With r²SCAN+rVV10, we obtain for orthorhombic La2NiS5Zn (Pnma) a volume of 21.7 Å³/atom.

With r²SCAN+rVV10, we obtain for orthorhombic FGe2S4 (C2221) a volume of 22.7 Å³/atom.

With r²SCAN+rVV10, we obtain for CuCoAuSe3 (Pca21) a volume of 17.5 Å³/atom.

With r²SCAN, we obtain for orthorhombic BN5Sc4 (Cmc21) a volume of 11.2 Å³/atom.

With r²SCAN, we obtain for monoclinic AlCuGaN4P (Pc) a volume of 10.3 Å³/atom.

Experimentally, F2Mg5O8Si2 (P21/c) has a volume of 10.29 Å³/atom (296 K, diffraction). Calculations on chondrodite (F2Mg5O8Si2) with r²SCAN yield a volume of 10.4 Å³/atom.

With r²SCAN, we obtain for monoclinic BaO6PdSc2 (P21/c) a volume of 13.8 Å³/atom.

With r²SCAN, we obtain for orthorhombic BaZrSe3 (barium zirconium selenide) (Pnma) a volume of 28.5 Å³/atom.

Calculations on orthorhombic Au3BaGaS4 (P212121) with r²SCAN yield a volume of 25.8 Å³/atom.

With r²SCAN, we obtain for cubic LiY (Fd-3m) a volume of 26.3 Å³/atom.

With r²SCAN+rVV10, we obtain for BiGaZrO5 (Cc) a volume of 13.7 Å³/atom.

With r²SCAN, we obtain for tetragonal OZn2 (P42/mmc) a volume of 14.9 Å³/atom.